Formula	Space group	Theory	Average volume per atom [Å3/atom]	experimental value
rhombohedral LuKS2	No. 166	HSE06	25.0	volume = 24.61 Å³/atom (301 K, diffraction)
triclinic Si2IBr4	No. 2	r²SCAN+D4	36.2	-
trigonal Ca2SBr2	No. 164	r²SCAN+rVV10	28.1	-
pyrite-type PtP2	Pa-3	r2SCAN	15.6	volume = 15.40 Å³/atom (diffraction)